Simulation summary

Calculations on RbBiF4 [No. 166] with r2SCAN+U yield a compression modulus of 50 GPa.

With DFT-HSE06, we obtain for Gd2O3 [Cmce] a computed minimum direct energy gap of 5.53 eV. In experiments on Gd2O3 (C2/m), the optical gap is 5.1 eV (roughly, at an unstated temperature, by electron energy-loss spectroscopy, on a thinned polycrystal).

Calculations on Ba9Hg2Te9 [I4/mmm] with r2SCAN+rVV10 yield a heat of formation of -1.87 eV/atom.

Calculations on interstitial H in AlWO4F [C2/c] with the study of a defect (r2SCAN, against HSE06's band edges) yield a formation energy of the defect with the Fermi level at mid-gap, under growth conditions that favour it of 0.58 eV.

With the study of a defect in DD-RSH-CAM (with r2SCAN+rVV10's lattice and size correction), we obtain for interstitial H in GaAlP12N22 [Pm] a DD-RSH-CAM donor ionization energy of interstitial hydrogen (level below EC) of 0.76 eV, an acceptor charge transition level (CTL) of the defect above EV in DD-RSH-CAM of 3.25 eV, a min(ET − EV, EC − ET) for the deepest defect level in DD-RSH-CAM of 0.76 eV and a DD-RSH-CAM formation energy of H_i⁺ at the VBM referenced to H2 gas of -1.58 eV.

Calculations on BaPoO3 [Pnma] with DFT-r2SCAN yield a heat of formation of -1.96 eV/atom.

With r2SCAN+rVV10, we obtain for LiMg6InTe8 [No. 44] a crystal density of 4.03 g/cm³, an E_compound − E_competing phases of 13 meV/atom and a cohesive energy Ec of 3.14 eV/atom.

With r2SCAN+U, scaled to measurement, we obtain for LiCdAlF6 [No. 182] a r²SCAN+U emission energy Eem of Mn²⁺ of 2.42 eV.